Simulation summary

rev-vdW-DF2 gives LaHfPd2 in P4/mmm (remark: doubtful) a mean Fermi velocity ⟨vF⟩ of 3.994 10⁵ m/s.
DFT-HSE06 predicts that tetragonal In1 Mg1 Pd1 Ti1 in #99 (remark: doubtful) has a mean Fermi velocity ⟨vF⟩ of 5.190 10⁵ m/s.
DFT-r2SCAN predicts that TaMoCo2 in Pmmm (remark: doubtful) has a mean Fermi velocity ⟨vF⟩ of 3.882 10⁵ m/s.
r2SCAN+SOC gives rhombohedral Cu2 Li1 Sr1 in #166 a mean Fermi velocity ⟨vF⟩ of 6.229 10⁵ m/s.
DFT-HSE06 gives B2 ScZn in #221 (remark: doubtful) a mean Fermi velocity ⟨vF⟩ of 5.689 10⁵ m/s.
DFT (LDA) predicts that AgAl in I41/amd (remark: doubtful) has a mean Fermi velocity ⟨vF⟩ of 9.249 10⁵ m/s.
DFT-PBEsol gives tetragonal Ga1 In1 Zn2 in #123 (remark: doubtful) a mean Fermi velocity ⟨vF⟩ of 11.16 10⁵ m/s.
r2SCAN-L gives AgSb in I41/amd (remark: doubtful) a mean Fermi velocity ⟨vF⟩ of 7.794 10⁵ m/s.
DFT-PBEsol gives B19 TiAu a mean Fermi velocity ⟨vF⟩ of 3.201 10⁵ m/s, a spin polarization near the Fermi level of 8.36 % and a maximum site-projected spin moment of 0.431 Bohr magnetons. Experiment gives it an ordered moment of 0.15 μB (orthorhombic Pmma, for Ti, neutron diffraction).
PBEsol+D3(BJ) predicts that tetragonal In1 La2 Si1 in #123 (lattice parameters set to La2InGa values) (remark: doubtful) has a mean Fermi velocity ⟨vF⟩ of 2.718 10⁵ m/s.
DFT-r2SCAN gives rhombohedral La2 S1 Te1 in #160 a mean Fermi velocity ⟨vF⟩ of 2.761 10⁵ m/s.
LAK gives tetragonal Mg1 Mo1 Rh2 in #123 (remark: doubtful) a mean Fermi velocity ⟨vF⟩ of 5.173 10⁵ m/s.
DFT (LDA) predicts that rhombohedral Ag1 Ni2 Ru1 in #166 (lattice parameters set to CoNi2Ag values) (remark: doubtful) has a mean Fermi velocity ⟨vF⟩ of 3.207 10⁵ m/s.
optB88-vdW predicts that AgNi2Ga in P4/mmm (remark: doubtful) has a mean Fermi velocity ⟨vF⟩ of 3.559 10⁵ m/s.
vdW-DF3-opt1 gives tetragonal Ag1 Cu1 in #129 (remark: doubtful) a mean Fermi velocity ⟨vF⟩ of 10.88 10⁵ m/s.
TM gives tetragonal Ag1 Zn2 Zr1 in #123 (remark: doubtful) a mean Fermi velocity ⟨vF⟩ of 3.471 10⁵ m/s.
HSE12 gives cubic Al1 Nb1 in #227 (lattice parameters set to WAl values) (remark: doubtful) a mean Fermi velocity ⟨vF⟩ of 7.005 10⁵ m/s.
DFT-HSE06 predicts that Ba2MgAu in P3m1 (remark: doubtful) has a mean Fermi velocity ⟨vF⟩ of 2.940 10⁵ m/s.
HSEsol gives monoclinic Al2 Mo1 W1 in #6 (lattice parameters set to WMoNi2 values) (remark: doubtful) a mean Fermi velocity ⟨vF⟩ of 5.896 10⁵ m/s.
DFT-r2SCAN predicts that CdZn2Ga in P4/mmm (on the lattice of AuZn2Ga) (remark: doubtful) has a mean Fermi velocity ⟨vF⟩ of 13.99 10⁵ m/s.
DFT (LDA) gives rhombohedral C2 Hf1 Nb1 in #166 ((11-20)-plane biaxial strain: +3%, cell clamped out of plane) a mean Fermi velocity ⟨vF⟩ of 6.085 10⁵ m/s, a strain energy of 44.40 meV per atom and a mean in-plane stress (negative in compression) of 19.32 GPa.
r2SCAN+SOC predicts that cubic V1 W1 in #227 (remark: doubtful) has a mean Fermi velocity ⟨vF⟩ of 4.899 10⁵ m/s.
rev-vdW-DF2 predicts that tetragonal La1 Pd2 Zr1 in #123 (remark: doubtful) has a mean Fermi velocity ⟨vF⟩ of 3.559 10⁵ m/s.
rev-vdW-DF2 gives tetragonal La1 Mg1 Sn2 in #123 (remark: doubtful) a mean Fermi velocity ⟨vF⟩ of 6.110 10⁵ m/s.